First-principles data

Pt-Ni-Pd compound Pt₂Ni₂Pd [Cm, No. 8] by EAM (force field) -> V/N 13.2 A^3/atom
Ni-Ag-Cu-Al compound NiAgCu₂Al₂ [P4mm, No. 99] by SevenNet-0 (machine-learned potential) -> V/N 13.3 A^3/atom
AlTaO4 [Cmc21] by GGA-PBE -> V/N 12.3 A^3/atom; vs measured: AlTaO4 (C2/m): volume = 11.73 Å³/atom (diffraction)
copper (Cu) [Fm3̄m, No. 225] by GGA-PBEsol -> V/N 11.3 A^3/atom; vs measured: volume = 11.58 Å³/atom (diffraction)